Computed values

Formula, Symmetry, Case, Theory, Remark, VBM depth below vacuum [eV], expt.
rutile GeO₂(001) surface, #136, 7.3 Å thick, GGA-PBE, -, 7.05, -
InN, F-43m, "(110) surface, 10.7 Å film", HSE, -, 5.83, -
zircon-type ZrSiO₄(110) surface, -, 7.0 Å thick, GGA-PBE, -, 7.78, -
Ga₄PAsSb₂(010) surface, #8, 4.1 Å thick, rSCAN, -, 5.34, -
ZnSiN₂(11-20) surface, #160, 9.2 Å thick, GGA-PBE, -, 5.40, -
cotunnite-type CaH₂(010) surface, #62, 5.4 Å thick, GGA-PBE, -, 4.53, -
orthorhombic ZnGeN₂(100) surface, #33, 10.9 Å thick, GGA-PBEsol, -, 5.56, -
stishovite (SiO2), P42/mnm, "(100) surface, 4.2 Å film", HSE06@PBE, -, 10.27, SiO2 (amorphous): ionisation energy 9.4 eV
Hf₂S₃Se, #8, "two-dimensional (2D) nanosheet, 2 layers thick", PBE+D3(BJ), -, 5.96, -
WSe₂, -, two-dimensional (2D) nanosheet, GGA-PBE, -, 5.11, -
SrCaSi(001) surface, #62, 9.1 Å thick, HSE, -, 2.64, -
GeBi2Se2Te2, R3m, "sheet, 1 layer", rev-vdW-DF2, -, 5.23, -
ZrO₂(100) surface, #12, 19.0 Å thick, revPBE, -, 6.84, -
TiSiC₂(11-20) surface, #156, 4.9 Å thick, HSE03, -, 4.47, -
BiSeI(010) surface, #62, 8.4 Å thick, GGA-PBEsol, -, 5.69, "BiSeI (Pnma): ionisation energy 6.3 eV (approximate, BiOI contamination on sample surface)"
PbGeS₂, -, two-dimensional (2D) nanosheet, GGA-PBE, -, 4.49, -
SnBiSbTe₄, #160, "two-dimensional (2D) nanosheet, 2 layers thick", GGA-PBE, doubtful, 4.83, -
CuPt-ordered GaAlAs2, R3m, "(11-20) surface, 8.1 Å film", MS2, -, 5.43, -
cotunnite-type BaH₂(001) surface, -, 11.6 Å thick, HSEsol, -, 4.31, -
Ge₂SeTe(010) surface, #8, 10.1 Å thick, GGA-PBEsol, -, 4.73, -
SnSi₂CGe₂(11-20) surface, #156, 3.8 Å thick, GGA-PBEsol, -, 4.91, -
Pb₆SeTe₅(10-10) surface, #164, 7.8 Å thick, r²SCAN, -, 4.92, -
InGaSe2, Cm, "sheet, 2 layers", PBE0@PBE, doubtful, 6.36, -
CdZn₂SSe₂(010) surface, #8, 6.1 Å thick, LDA, -, 5.99, -
Ga2NAs, P3m1, "(11-20) surface, 5.4 Å film", GGA-PBEsol, -, 5.07, -
orthorhombic LaScO3, Pnma, "(001) surface, 11.3 Å film", WC, -, 5.47, -
beta-GaS, P63/mmc, "sheet, 4 layers", PBEsol+D3, -, 5.71, GaS (P63/mmc): ionisation energy 6.5 eV (ultraviolet photoemission in ultrahigh vacuum)
Sn2CGe, P3m1, "(11-20) surface, 7.9 Å film", GGA-PBE, -, 4.45, -
Ge₂N₂O(010) surface, #36, 8.7 Å thick, PBE+D3, -, 6.48, -
Si₂CGe(11-20) surface, #156, 3.4 Å thick, GGA-PBE, -, 4.82, -
SrCd₂P₂(0001) surface, #164, 22.0 Å thick, HSE06@PBE, -, 4.63, -
Pb2SeTe, R-3m, "(11-20) surface, 8.9 Å film", HSE06@PBE, -, 4.97, -